PBEsol gives CaLaGaGe (Amm2) an atomic volume of 25.6 Å³ per atom.
r²SCAN gives ScInAl2N4 (Cmmm) (at 3 GPa) an atomic volume of 10.3 Å³ per atom.
optPBE-vdW predicts that ordered Sn0.5Ge1.5O3 (R3) has an atomic volume of 15.1 Å³ per atom.
optB86b-vdW gives HfZr3Sb2As2 (P3m1) an atomic volume of 22.0 Å³ per atom.
r²SCAN gives Ti2InN MAX phase (-2.4% axial strain in the [1-100] direction) an atomic volume of 14.2 Å³ per atom.
BEEF-vdW gives Cu3AsS4 (P-43m) an atomic volume of 19.3 Å³ per atom. In experiments on Cu3AsS4 (Pmn21), the volume is 18.27 Å³/atom (diffraction).
LDA gives CH4 (I-43m) (P = 0.5 GPa) (remark: doubtful: the pseudopotential, basis or grid may have caused an error) an atomic volume of 7.1 Å³ per atom.
HSE06 gives In7Te (Fm-3m) (+0.75% axial strain in the [110] direction) (remark: doubtful: the k-mesh, or the interpolation on it, may be too coarse) an atomic volume of 28.2 Å³ per atom.
HSE06 predicts that Pt3Se2 (R32) has an atomic volume of 18.6 Å³ per atom.
PBEsol gives HfCr2N (Cmmm) an atomic volume of 12.0 Å³ per atom.
LDA gives SrZn5 (F-43m) an atomic volume of 17.3 Å³ per atom. In the lab, SrZn5 (Pnma) shows a volume of 19.59 Å³/atom (diffraction).
r2SCAN+rVV10 predicts that Co2C (Pbcn) has an atomic volume of 8.8 Å³ per atom. In the lab, Co2C (Pnnm) shows a volume of 9.38 Å³/atom (diffraction).
PBEsol gives CdBeSeTe (R3m) an atomic volume of 25.1 Å³ per atom.
SevenNet-l3i5 (machine-learned potential) gives GdO2 (P42/mnm) an atomic volume of 16.4 Å³ per atom.
MACE-MPA-0 (machine-learned potential) predicts that Zr5Ge3 (P63/mcm) (P = 3 GPa) has an atomic volume of 19.3 Å³ per atom.
PET-MAD-S 1.6 (machine-learned potential) predicts that Sn6Se5Te (P-3m1) has an atomic volume of 28.2 Å³ per atom.
PBEsol gives KU2Se6 (Immm) an atomic volume of 25.8 Å³ per atom. In the lab, KU2Se6 (Immm) shows a volume of 27.17 Å³/atom (153 K, diffraction).
GFN1-xTB (tight binding) predicts that InAl3BAs5 (R3m) has an atomic volume of 20.7 Å³ per atom.
PBEsol gives Sr2YScAg4Zn4 (C2/m) an atomic volume of 22.0 Å³ per atom.
PBEsol predicts that Ag3GeS4 (Pmn21) has an atomic volume of 21.5 Å³ per atom.
PBEsol gives LiIn5S4Se4 (P-42m) an atomic volume of 25.9 Å³ per atom.
rev-vdW-DF2 predicts that TaWS2Te2 (P3m1) (-1.2% biaxial strain in the (0001) plane) has an atomic volume of 21.4 Å³ per atom.
BEEF-vdW predicts that Zr3NbAl2C2 (P3m1) (+2% equibiaxial strain in (0001)) has an atomic volume of 17.0 Å³ per atom.
LDA predicts that Tl2WF6 (P-3m1) has an atomic volume of 14.9 Å³ per atom.
r²SCAN predicts that Sn3Pb2Si (P3m1) has an atomic volume of 34.6 Å³ per atom.
r²SCAN predicts that Li3TaSe4 (I-42m) has an atomic volume of 25.1 Å³ per atom.
PBEsol gives Cu2Ga2Sn (P-3m1) an atomic volume of 17.2 Å³ per atom.
PET-OMat-S (machine-learned potential) gives Hf3ScP2 (P-4m2) an atomic volume of 17.8 Å³ per atom.
PBEsol gives PbCuF4 (C2/m) an atomic volume of 15.2 Å³ per atom.
PET-OMat-S (machine-learned potential) gives RhIn3 (P42/mnm) (+1.5% equibiaxial strain in (110)) an atomic volume of 23.4 Å³ per atom.
rev-vdW-DF2 predicts that TaSeS (R3m) (R3m order with 40% unlike pairs) has an atomic volume of 20.6 Å³ per atom.
PBEsol predicts that Ni2Pd (P2/m) has an atomic volume of 11.9 Å³ per atom.